Simulation summary

[PBE+D3(BJ)] ordered Sn0.5Ge0.5Se2 [#164], ε_biax = +1% in the (0001) plane: density of states within about 0.2 eV of the Fermi level = 0.185 states/eV per atom, energy relative to the unstrained cell = 1.588 meV/atom, mean in-plane stress, positive in tension = 1.037 GPa
[PW91] Ru3CoAl6 [#156], +1% axial strain in the [1-100] direction: density of states within about 0.2 eV of the Fermi level = 0.508 states/eV per atom
[r2SCAN+rVV10] Pt2Cu [#139], constrained to the Co2Cu lattice: density of states within about 0.2 eV of the Fermi level = 0.870 states/eV per atom, mean Fermi velocity = 4.735 10⁵ m/s
[optB86b-vdW] Li6CSe [#187]: density of states within about 0.2 eV of the Fermi level = 0.101 states/eV per atom
[GGA-PBE] ordered Sn0.5Ge0.5 [#51], -1.6% axial strain in the [100] direction (remark: doubtful): density of states within about 0.2 eV of the Fermi level = 0.089 states/eV per atom
[GGA-PBE] NiPdGeSi [#6], (100) biaxial strain, ε∥ = +2%, ε⊥ = 0: density of states within about 0.2 eV of the Fermi level = 0.286 states/eV per atom
[MS2] D019 Fe3Sn [#194], ferromagnetic: density of states within about 0.2 eV of the Fermi level = 0.599 states/eV per atom, spin polarisation near the Fermi level = -14.71 %, largest spin moment on one atom = 2.475 μB [expt.: Fe3Sn (P63/mmc): ordered moment 2.27 μB (single crystal, for Fe, 2 K, SQUID saturation magnetisation per Fe)]
[PBE+D3] AgGa2As2 [Cmmm] (remark: doubtful: the k-mesh, or the interpolation on it, may be too coarse): density of states within about 0.2 eV of the Fermi level = 0.420 states/eV per atom
[r2SCAN+rVV10+SOC] TiBiI [P3m1], at 1 GPa: density of states within about 0.2 eV of the Fermi level = 1.209 states/eV per atom, mean Fermi velocity = 1.531 10⁵ m/s
[LDA] ordered Al2Se1.5Te1.5 [#10], ε_biax = +0.75% in the (001) plane: density of states within about 0.2 eV of the Fermi level = 0.163 states/eV per atom
[r²SCAN] Sr2NbTiO6 [#123]: density of states within about 0.2 eV of the Fermi level = 0.198 states/eV per atom
[GGA-PBE] Ni6Si2Ge [#174]: density of states within about 0.2 eV of the Fermi level = 0.318 states/eV per atom
[WC] ErS (erbium monosulfide) [#225], +1.2% axial strain in the [001] direction (remark: not the ground state): density of states within about 0.2 eV of the Fermi level = 7.540 states/eV per atom, mean Fermi velocity = 0.307 10⁵ m/s, spin polarisation near the Fermi level = -97.51 %, largest spin moment on one atom = 2.287 μB
[SCAN] TaMoN2 [P4/mmm] (remark: doubtful): density of states within about 0.2 eV of the Fermi level = 0.505 states/eV per atom, mean Fermi velocity = 6.314 10⁵ m/s
[PBE+D3(BJ)] AlBP2 [#164], at a pressure of 0.5 GPa: density of states within about 0.2 eV of the Fermi level = 0.297 states/eV per atom
[GGA-PBE] NaCl-type tin arsenide, [110]–[001] shear strain: +1.2% (remark: doubtful): density of states within about 0.2 eV of the Fermi level = 0.348 states/eV per atom
[GGA-PBEsol] FeCo4Ni [#156], ε_biax = +1% in the (0001) plane: density of states within about 0.2 eV of the Fermi level = 0.918 states/eV per atom, spin polarisation near the Fermi level = -56.61 %, largest spin moment on one atom = 2.335 μB, energy relative to the unstrained cell = 2.749 meV/atom, mean in-plane stress, positive in tension = 4.601 GPa
[r²SCAN] NaCuSc2Te4 [P4/mmm]: density of states within about 0.2 eV of the Fermi level = 0.245 states/eV per atom
[revPBE] W3Ag [P2/m]: density of states within about 0.2 eV of the Fermi level = 0.721 states/eV per atom
[GGA-PBE] MoZrN2 [#123], constrained to the HfZrN2 lattice: density of states within about 0.2 eV of the Fermi level = 0.752 states/eV per atom, mean Fermi velocity = 4.528 10⁵ m/s
[GGA-PBE] PdNiGe2 [#31], +1% axial strain in the [100] direction: density of states within about 0.2 eV of the Fermi level = 0.262 states/eV per atom, energy relative to the unstrained cell = 0.198 meV/atom, uniaxial stress, positive in tension = 0.533 GPa
[SCAN] ordered W0.75Mo0.25 [#166], ε_biax = +2% in the (0001) plane: density of states within about 0.2 eV of the Fermi level = 0.456 states/eV per atom, mean Fermi velocity = 8.000 10⁵ m/s
[GGA-PBE] rock-salt ScN [Fm-3m], -1.6% uniaxial strain along [110]: density of states within about 0.2 eV of the Fermi level = 0.023 states/eV per atom, energy relative to the unstrained cell = 3.687 meV/atom, uniaxial stress, positive in tension = -6.266 GPa
[LDA] SnTiMoTe6 [#8], ε_biax = -1% in the (001) plane: density of states within about 0.2 eV of the Fermi level = 0.503 states/eV per atom
[LDA] InGaSe2Te [R3m], at 1 GPa: density of states within about 0.2 eV of the Fermi level = 0.281 states/eV per atom
[GGA-PBEsol] VZrSe4, atomically thin sheet: density of states within about 0.2 eV of the Fermi level = 0.539 states/eV per atom, spin polarisation near the Fermi level = 81.01 %, largest spin moment on one atom = 1.126 μB
[GGA-PBEsol] B2 iron monosilicide (remark: doubtful): density of states within about 0.2 eV of the Fermi level = 0.219 states/eV per atom
[r²SCAN] AgCuIn2 [#25]: density of states within about 0.2 eV of the Fermi level = 0.286 states/eV per atom, mean Fermi velocity = 9.570 10⁵ m/s
[r²SCAN] CsCl-type nickel monosilicide: density of states within about 0.2 eV of the Fermi level = 0.238 states/eV per atom, mean Fermi velocity = 7.049 10⁵ m/s
[SCAN] W2Ag [Fmmm], -1.5% uniaxial strain along [100]: density of states within about 0.2 eV of the Fermi level = 0.679 states/eV per atom, mean Fermi velocity = 5.204 10⁵ m/s
[LDA] FeCoC2O6 [#148], (0001) biaxial strain, ε∥ = -2.4%, ε⊥ = 0 (remark: doubtful): density of states within about 0.2 eV of the Fermi level = 0.943 states/eV per atom, spin polarisation near the Fermi level = -22.02 %, energy relative to the unstrained cell = 17.59 meV/atom
[LDA] B1 cadmium telluride: density of states within about 0.2 eV of the Fermi level = 0.446 states/eV per atom, mean Fermi velocity = 6.228 10⁵ m/s